* Pb4Mg4S7Se (space group Cm): WC hole effective mass (harmonic mean over directions) 0.372 m₀
* HfSiC2 (space group P3m1): DFT (PBEsol) formation energy from the elements -0.03 eV atom⁻¹
* hercynite (ferrous aluminate): PET-OMat-S (machine-learned potential) mean atomic volume 10.0 Å³ per atom [measured: volume 9.69 Å³/atom (diffraction)]
* La2MgS4 (space group Fd-3m), at 3 GPa: PET-OMat-S (machine-learned potential) mean atomic volume 26.9 Å³ per atom